First-principles data

Task: estimate the PBE result for a sheet of Bi2SeTe2.
Answer: ionization potential 5.20 eV

Task: estimate the GFN1-xTB (tight binding) result for α-N₄Si₃ (-1.5% uniaxial strain parallel to [11-20]).
Answer: calculated bandgap energy 4.82 eV
In the lab, unstrained N4Si3 (P31c) shows an optical gap of 5.6 eV (powder, diffuse reflectance edge).

Task: estimate the GW (G0W0@PBE) result for rock-salt BrCs (space group #225).
Answer: calculated minimum direct energy gap 6.710 eV
Measurements on BrCs (CsCl type, Pm-3m) find a band gap of 7.3 eV (mostly low-temperature values).

Q: What does GW (G0W0@PBE) give for hexagonal GaP ((10-10) biaxial strain, ε = +1.6%)?
A: The calculated minimum direct energy gap is 1.957 eV.
Experimentally, GaP (P63mc) has a band gap of 2.19 eV (nanostructure, film, 10 K, photoluminescence excitation).

Task: estimate the r2SCAN+rVV10 result for HfTe₂ (space group #164) (remark: without LO-TO splitting).
Answer: highest optical phonon frequency at Γ 181 cm^-1

Task: estimate the rev-vdW-DF2 result for 6R-Se₂Ta (initial structure: R3m, variant 2) (remark: doubtful: it includes the strain energy of another functional's geometry).
Answer: ΔE relative to 2H -1.27 meV atom⁻¹

Task: estimate the PBEsol result for HfPb₃S₉Sn₂ (space group #65).
Answer: E_form -0.44 eV per atom

Task: estimate the SCAN result for a sheet of AsSbS3 (remark: doubtful).
Answer: E_vac − E_CBM 4.78 eV